Q: What does r²SCAN give for ordered In0.25Ga0.25Al0.5Sb in I-4 (remark: doubtful)?
A: The conduction-band effective mass is 0.16 m0.

Q: What does rev-vdW-DF2 give for Sn3Pb3S2Se4 in P-3m1 (+0.75% uniaxial strain along [1-100])?
A: The strain energy is 0.290 meV/atom and the uniaxial stress (tension positive) is 0.433 GPa.

Task: estimate the LDA result for ordered InTe0.5Se0.5 in P-6m2.
Answer: lowest Γ-point phonon frequency excluding acoustic modes (imaginary reported as negative) 21.98 cm^-1

Task: estimate the HSE06 result for MgLiRbO2 in C2/m.
Answer: calculated Eg 4.93 eV

Q: What does PBEsol give for CuBa2O3 in Immm (+1% uniaxial strain along [001], other dimensions held)?
A: The calculated Eg is 0.00 eV.

Task: estimate the PET-OMAD-S (machine-learned potential) result for ScGaAg2S4 in I-4.
Answer: elastic stiffness c44 15.35 GPa, νH 0.403, isotropic aggregate VP 4.423 km/s, isotropic aggregate VS 1.783 km/s and Debye temperature from elastic wave velocities 214.3 K

Q: What does PET-OMat-S (machine-learned potential) give for Cd2Au2La in I4/mmm?
A: The elastic stiffness c11 is 70.21 GPa, the elastic stiffness c12 is 75.90 GPa, the elastic stiffness c13 is 63.99 GPa, the elastic stiffness c33 is 102.4 GPa and the elastic stiffness c44 is 21.79 GPa.

Q: What does HSE06 give for LiO in P42/mnm (-3% biaxial strain in the (001) plane, other dimensions held)?
A: The calculated Eg is 5.57 eV.
As measured, unstrained LiO (P63/mmc) has an optical gap of 3.0 eV (powder, 295 K, UV/Vis diffuse reflectance).